First-principles data

Calculations on anatase-type ZrO2 (fixed SnO2 cell) with PBEsol yield a lowest optical phonon frequency at Γ (imaginary shown as negative) of 121.9 cm⁻¹, a mean clamped-ion dielectric constant of 4.497, a long-wavelength refractive index n∞ averaged over polarisation directions of 2.121 and a ne − no of -0.052. In the lab, unstrained ZrO2 (phase not stated) shows an electronic permittivity of 4.8 (refractive index squared), a refractive index of 2.1 (at 633 nm) and a size of the birefringence of 0.07.
With SevenNet-l3i5 (machine-learned potential), we obtain for a sheet of SbTaC2 a mean in-plane stiffness (2D Young's modulus) of 107.0 N/m.
Calculations on Mg2SnCdSe4 (P4/mmm, no. 123) with MACE-MPA-0 (machine-learned potential) yield a lowest optical phonon frequency at Γ (imaginary shown as negative) of 33.47 cm⁻¹.
With PET-OMat-S (machine-learned potential), we obtain for HfNbC2 (P4/mmm) (+4.5% biaxial strain in the (001) plane) (remark: without LO-TO splitting) a maximum zone-center phonon frequency (no LO-TO splitting) of 622 cm⁻¹.
With PBEsol, we obtain for Si8C5Ge3 (Pm, no. 6) an E_form of 0.34 eV/atom.
With WC, we obtain for WZ InP a Voigt–Reuss–Hill shear modulus of 31.99 GPa, a Young's modulus (Voigt–Reuss–Hill average) of 82.96 GPa, an elastic constant C11 of 114.1 GPa, an elastic constant C12 of 50.08 GPa and an elastic constant C13 of 37.70 GPa. Measurements on InP (F-43m) find a shear modulus of 34 GPa and a Young's modulus of 86 GPa.
Calculations on WMoS2Se2 (Pm, no. 6) with GFN1-xTB (tight binding) yield a calculated band gap of 1.26 eV. As measured, WMoS2Se2 (alloy, P63/mmc) has an optical gap of 1.74 eV (nanostructure, UV-Vis absorbance).
Calculations on 2H-WS2 with GW (G₀W₀@PBE) yield a calculated band gap of 1.47 eV. In experiments on it, the band gap is 1.4 eV (2H, bulk, indirect).
Calculations on HfSnO4 (P-4m2, no. 115) (pressurized to 15 GPa) with PBEsol yield a calculated band gap of 2.16 eV.
With LDA, we obtain for Cd2SnSe2Te (I4/mmm, no. 139) an E_form of -0.34 eV/atom.
With PBEsol, we obtain for Nb2RuCu (P4/mmm, no. 123) (uniaxial strain ε = -2% along [001]) a volume per atom of 15.1 Å³/atom.
Calculations on Y2NiAlO6 (R-3, no. 148) (-2% (0001) biaxial strain) with PBEsol yield a density of electronic states g(E) within roughly 0.2 eV on either side of the Fermi level of 0.333 states/eV per atom, an electron spin polarization in an energy window around EF of 100 %, a max. atomic spin moment ms of 0.731 Bohr magnetons, an E(ε) − E(0) of 11.29 meV per atom and an average in-plane normal stress (+ tensile, − compressive) of -8.752 GPa.
With PBEsol, we obtain for 10H-SiC (P3m1, no. 156) a lowest optical phonon frequency at Γ (imaginary shown as negative) of 89.82 cm⁻¹ and a mean clamped-ion dielectric constant of 7.173. In experiments on SiC (3C, F-43m), the electronic permittivity is 6.52 (300 K).
Calculations on Ba2HfZrO6 (P4/mmm, no. 123) (uniaxial strain ε = +1.5% along [001]) with PBEsol yield a volume per atom of 14.7 Å³/atom.
With WC, we obtain for NbP (P63mc, no. 186) (remark: doubtful) a density of electronic states g(E) within roughly 0.2 eV on either side of the Fermi level of 0.420 states/eV per atom.
Calculations on W3NbS4Te4 (P3m1, no. 156) (-1.2% (0001) biaxial strain) with r2SCAN+D3(BJ) yield a strain perpendicular to the (0001) plane of 0.489 %.
With PBEsol, we obtain for NaMn7O7F (P3m1, no. 156) (remark: not the ground state; doubtful: it includes the strain energy of another functional's geometry) an E_form of -1.33 eV/atom.
Calculations on cubic BaTiO3 (Pm-3m) with PBEsol+U (remark: doubtful) yield an orientationally averaged effective hole mass (harmonic average) of 1.074 m_e.
Calculations on SiO2 (I41/amd, no. 141) with PBE0 yield a calculated band gap of 8.70 eV. In experiments on SiO2 (quartz, P3121), the band gap is 9.0 eV (approximate).
With MACE-MPA-0 (machine-learned potential), we obtain for Sr2AlTaTe6 (C2/m, no. 12) an E_form of -0.72 eV/atom.
With rigid-ion Morse (force field), we obtain for rutile GeO2 (P42/mnm, no. 136) (strained +4.5% in shear between [100] and [001]) an E(ε) − E(0) of 10.04 meV per atom and a shear stress component of 7.590 GPa.
With PBE+D3(BJ), we obtain for Bi2Te3-type In2Te3 a density of electronic states g(E) within roughly 0.2 eV on either side of the Fermi level of 0.264 states/eV per atom.
Calculations on Zr3N (R-3c, no. 167) (-1.5% (0001) biaxial strain) with PBEsol yield a strain perpendicular to the (0001) plane of 1.281 %.
With PBEsol, we obtain for NiCdGa4Bi4 (C222, no. 21) (pressurized to 3 GPa) a density of electronic states g(E) within roughly 0.2 eV on either side of the Fermi level of 0.476 states/eV per atom.
With HSEsol, we obtain for wurtzite AlN a calculated band gap of 5.51 eV. In the lab, it shows a band gap of 6.2 eV (wurtzite, 298 K).
Calculations on Si3CSn2 (P3m1, no. 156) (pressurized to 2 GPa) with PBEsol yield a lattice parameter a of 3.794 Å, a c of 9.757 Å, a crystal density of 4.556 g/cm^3, an average distance from each atom to its closest neighbor of 2.241 Å, a shortest Si–neighbor distance in the first coordination shell of 1.876 Å and a largest Si–ligand distance in the first coordination shell of 2.524 Å.
With MACE-MPA-0 (machine-learned potential), we obtain for a sheet of CdI2 (+2% biaxial strain in its plane) an E(ε) − E(0) of 3.746 meV per atom and a mean normal membrane stress (tension positive) of 0.528 N/m.
Calculations on NaH (Fm-3m) with r2SCAN yield an electron band mass of 0.48 m_e.
Calculations on Ta2TiCo9 (P-3m1, no. 164) (uniaxial strain ε = +2.4% along [0001]) with PBE yield a mean lateral strain ε_lat of -0.461 %.
Calculations on ZrTi3Si4 (Pmc21, no. 26) (ordered, space group Pmc21, 40% unlike pairs) with r2SCAN yield a density of electronic states g(E) within roughly 0.4 eV on either side of the Fermi level of 0.362 states/eV per atom and a relative energy E_rel (reference: P21/m ordering) of -2.408 meV per atom.
Calculations on Sn3SeTe2 (P-3m1) (-2.25% biaxial strain in the (0001) plane) with PET-OMAD-S (machine-learned potential) yield an E(ε) − E(0) of 4.505 meV per atom and an average in-plane normal stress (+ tensile, − compressive) of -1.067 GPa.
Calculations on Fe2PtNi9 (P4/mmm, no. 123) (uniaxial strain ε = -1% along [100]) with EAM (force field) yield a volume per atom of 11.1 Å³/atom.